Simulation summary

Crystal; Symmetry; Case; lab value; Functional; Remark; Result
Co2W2BP; Pmn21; -; -; DFT-PBEsol; -; "lattice parameter along the a axis 3.392 Å; unit-cell parameter b 5.821 Å; lattice parameter c 6.648 Å; calculated density 13.34 g/cm^3; average nearest-neighbor distance ⟨dNN⟩ 2.225 Å; minimum interatomic distance 2.124 Å"
magnesium manganese oxide MgMnO2; C2/m; -; -; DFT-r2SCAN; -; "lattice parameter along the a axis 5.232 Å; unit-cell parameter b 3.050 Å; lattice parameter c 5.327 Å"
BiS2; C2/m; -; -; DFT-PBE; -; "lattice parameter along the a axis 15.94 Å; unit-cell parameter b 4.079 Å; lattice parameter c 11.82 Å; calculated density 5.934 g/cm^3; average nearest-neighbor distance ⟨dNN⟩ 2.444 Å; lattice parameter β (conventional cell) 127.3 deg"
K2MgZnF6; Fm-3m; Tl substituting for Mg, 25% Tl; -; DFT-r2SCAN; -; "lattice parameter along the a axis 8.193 Å; average distance from the dopant site to its 6 nearest neighbors 2.282 Å; atomic volume change ΔΩ/Ω0 6.346 %"
Zr2NbN3; P-3m1; -; -; DFT-PBEsol; -; "lattice parameter along the a axis 3.183 Å; lattice parameter c 7.750 Å; calculated density 7.749 g/cm^3; average nearest-neighbor distance ⟨dNN⟩ 2.237 Å; minimum interatomic distance 2.216 Å"
Cu3SbSe4; I-42m; antimony-site germanium, 1 in 4; -; DFT-PBE; -; "lattice parameter along the a axis 5.685 Å; lattice parameter c 11.35 Å; average distance from the dopant site to its 4 nearest neighbors 2.471 Å; atomic volume change ΔΩ/Ω0 -1.730 %"
Ta3CN2; R32; tantalum-site bismuth, 1 in 12; -; DFT-r2SCAN; -; "lattice parameter along the a axis 5.205 Å; lattice parameter c 8.739 Å; average distance from the dopant site to its 6 nearest neighbors 2.482 Å; atomic volume change ΔΩ/Ω0 3.645 %"
ordered Mg0.5Hg0.5Se; R3m; selenium-site tellurium (next to 1 Hg and 3 Mg), 1 in 14; -; DFT-r2SCAN; -; "lattice parameter along the a axis 4.327 Å; lattice parameter c 20.96 Å; average distance from the dopant site to its 4 nearest neighbors 2.778 Å; atomic volume change ΔΩ/Ω0 1.653 %"
InBi2SbTe6; -; bismuth-site tin (site 1 of 2) in a sheet, 1 in 4; -; DFT-r2SCAN; -; "lattice parameter along the a axis 4.334 Å; unit-cell parameter b 7.512 Å; vertical height h between the lowest and highest atoms 7.356 Å; average distance from the dopant site to its 6 nearest neighbors 3.086 Å; ΔA_atom/A_atom -0.693 %"
titanium niobium tantalum carbide Ti2NbTa2C5; C2/m; -; -; DFT-PBE; -; "lattice parameter along the a axis 10.38 Å; unit-cell parameter b 3.134 Å; lattice parameter c 7.663 Å; lattice parameter β (conventional cell) 119.6 deg"
silver copper oxide AgCu7O4; R-3m; -; -; DFT-r2SCAN; -; "lattice parameter along the a axis 6.087 Å; lattice parameter c 15.09 Å"
MgCuZn4O6; P3m1; Al substituting for Zn (site 4 of 4), 25% Al; -; DFT-PBE; doubtful: the cells may differ in a second way, such as a distortion that only some of them made, so their differences needn't come from the stated change; "lattice parameter along the a axis 3.316 Å; lattice parameter c 15.33 Å; average distance from the dopant site to its 4 nearest neighbors 1.929 Å; atomic volume change ΔΩ/Ω0 -1.552 %"
tetragonal Ta5Si3; -; silicon-site antimony (9-fold site), 16.7% Sb; -; DFT-PBEsol; -; "lattice parameter along the a axis 6.598 Å; lattice parameter c 11.94 Å; average distance from the dopant site to its 9 nearest neighbors 2.715 Å; atomic volume change ΔΩ/Ω0 3.897 %"
SnSi7C6Ge2; Pm; silicon-site iron (site 4 of 7), 1 in 14; -; DFT-PBEsol; -; "lattice parameter along the a axis 5.844 Å; unit-cell parameter b 3.181 Å; lattice parameter c 11.36 Å; average distance from the dopant site to its 2 nearest neighbors 1.989 Å; atomic volume change ΔΩ/Ω0 -0.656 %"
orthorhombic Cu2GeSe3; Imm2; -; a = 11.854, b = 3.954, c = 5.489 Å (polycrystal, 295 K, powder X-ray diffraction, on the paper's own axes), density 5.57 g/cm³; DFT-r2SCAN; -; "lattice parameter along the a axis 3.986 Å; unit-cell parameter b 11.73 Å; lattice parameter c 5.540 Å; calculated density 5.600 g/cm^3; average nearest-neighbor distance ⟨dNN⟩ 2.386 Å; minimum interatomic distance 2.375 Å"
ordered MgSe0.25Te0.75; P3m1; under -1% of biaxial strain in the (0001) plane (on the ordered crystal's own axes); -; DFT (LDA); -; "lattice parameter along the a axis 4.388 Å; lattice parameter c 14.53 Å"
Ti2NbVO8; P1; -; -; DFT (LDA); -; "lattice parameter along the a axis 3.764 Å; unit-cell parameter b 6.385 Å; lattice parameter c 6.459 Å"
HfCo2; Fd-3m; -; a = 6.918 Å (C15 Cu2Mg type); DFT-PBEsol; -; lattice parameter along the a axis 6.757 Å
GaAlIn2As3Sb; Pm; aluminum-site zinc, 1 in 4; -; DFT-PBEsol; -; "lattice parameter along the a axis 6.936 Å; unit-cell parameter b 4.143 Å; lattice parameter c 7.390 Å; average distance from the dopant site to its 4 nearest neighbors 2.478 Å; atomic volume change ΔΩ/Ω0 -0.734 %"
cubic perovskite FeSrO3; -; -; a = 3.869 Å (perovskite, cubic or pseudocubic perovskite cell); DFT-PBE; -; lattice parameter along the a axis 3.852 Å
Ti4HfS5Se5; P3m1; sulfur-site arsenic (site 3 of 5), 20% As; -; r2SCAN+D3(BJ); -; "lattice parameter along the a axis 3.514 Å; lattice parameter c 29.34 Å; average distance from the dopant site to its 3 nearest neighbors 2.595 Å; atomic volume change ΔΩ/Ω0 -0.657 %"
BaSrTi2O6; Imm2; Zr substituting for Ti, 1 in 8; -; DFT-PBE; -; "lattice parameter along the a axis 5.705 Å; unit-cell parameter b 8.031 Å; lattice parameter c 5.730 Å; average distance from the dopant site to its 6 nearest neighbors 2.093 Å; atomic volume change ΔΩ/Ω0 2.228 %"
zircon-type ScPO4; I41/amd; Ge substituting for P, 1 in 6; -; DFT-r2SCAN; -; "lattice parameter along the a axis 6.617 Å; lattice parameter c 5.897 Å; average distance from the dopant site to its 4 nearest neighbors 1.732 Å; atomic volume change ΔΩ/Ω0 2.418 %"
Sc2O2Se; I4/mmm; -; -; DFT-r2SCAN; -; "lattice parameter along the a axis 3.609 Å; lattice parameter c 11.33 Å"